Calculated properties

thorium titanate (ThTi$_2$O$_6$) [No. 15] was studied in HSE06, where its computed E$_g$ (direct) equals 5.061 eV.
tantalum(V) oxide (Ta$_2$O$_5$) [No. 139] was studied in PBEsol, where its computed E$_g$ (direct) equals 1.391 eV. When Ta2O5 (Amm2) is measured, the band gap is 4.0 eV (powder, diffuse reflectance).
Within GLLB-SC, MgZnO$_2$ [No. 156] (-0.8% uniaxial strain along [11-20]) is found to have a computed E$_g$ (direct) of 3.851 eV. When MgZnO2 (alloy, P63mc) is measured, the band gap is 4.5 eV (film).
Within HSE06@PBE, a 2D slab of W$_2$MoS$_3$Se$_3$ (+1.2% uniaxial strain in its plane, at right angles to a shortest lattice vector) is found to have a computed E$_g$ (direct) of 2.278 eV.
tetragonal CsPb$_2$Cl$_5$ [No. 140] (at 2 GPa) was studied in PBE, where its computed E$_g$ (direct) equals 3.876 eV.
Within PW91, Mg$_3$Cd$_4$HgTe$_8$ [No. 6] is found to have a computed E$_g$ (direct) of 0.970 eV.
LiBa$_2$LaTi$_4$O$_{12}$ [No. 139] was studied in r2SCAN0, where its computed E$_g$ (direct) equals 4.526 eV.
MgZn5O6 [Cm] (+1.6% biaxial strain in the (001) plane) was studied in PBE, where its computed E$_g$ (direct) equals 1.009 eV.
Within PBEsol, LiBiS$_2$ [No. 156] (at 6 GPa) is found to have a computed E$_g$ (direct) of 0.801 eV.
ZrTi$_3$O$_8$ [No. 12] (at 6 GPa) was studied in HSE06, where its computed E$_g$ (direct) equals 3.591 eV.
YGa2AlN4 [Pm] (+1.6% biaxial strain in the (001) plane) was studied in GW (G₀W₀@PBE), where its computed E$_g$ (direct) equals 2.775 eV.
wurtzite AlSb [P63mc] (+1% biaxial strain in the (11-20) plane, other dimensions held) was studied in HSE06@PBE, where its computed E$_g$ (direct) equals 1.533 eV. In experiments on unstrained AlSb (zincblende, F-43m), the smallest direct gap is 2.22 eV (298 K, electroreflectance).
Within PBE0@PBE, Ga$_4$Te$_3$S [No. 156] (-3% biaxial strain in the (0001) plane) is found to have a computed E$_g$ (direct) of 1.876 eV.
Within vdW-DF2, PbSnSeTe [No. 123] (-3% biaxial strain in the (001) plane) (remark: doubtful: the gap is so narrow that the bands may be crossed or inverted) is found to have a computed E$_g$ (direct) of 0.085 eV.
Mg$_2$CdZn$_5$S$_8$ [No. 160] was studied in LAK, where its computed E$_g$ (direct) equals 2.637 eV.
Within PBEsol, Ba3HfTi2O9 [P4/mmm] (at 15 GPa) is found to have a computed E$_g$ (direct) of 2.011 eV.
In$_3$P$_2$As [No. 9] (+1% uniaxial strain along [001]) was studied in PBE, where its computed E$_g$ (direct) equals 0.274 eV.
Within HSE03, In$_3$GaTe$_2$Se$_2$ [No. 156] (-4.5% uniaxial strain along [1-100], other dimensions held) is found to have a computed E$_g$ (direct) of 1.003 eV.
Within HSE06, Ba$_2$Ag$_2$PSb [No. 187] is found to have a computed E$_g$ (direct) of 0.590 eV.
lithium metaaluminate (LiAlO$_2$) [No. 92] was studied in PBE, where its computed E$_g$ (direct) equals 4.790 eV.
Within HSE06@PBE, MgZnSnO$_4$ [No. 74] (at 1.5 GPa) is found to have a computed E$_g$ (direct) of 3.384 eV.
CuAlSiO4 [I212121] (at 3 GPa) was studied in HSE06, where its computed E$_g$ (direct) equals 2.968 eV.
Within HSE06, cadmium(II) telluride (CdTe) (+3% biaxial strain in the (111) plane) is found to have a computed E$_g$ (direct) of 1.149 eV. Experiment gives unstrained CdTe (F-43m) a band gap of 1.56 eV (0 K).
Sc$_3$C$_2$Br [No. 164] (on the lattice of Sc3C2Cl) was studied in GW (G₀W₀@PBE), where its computed E$_g$ (direct) equals 0.921 eV.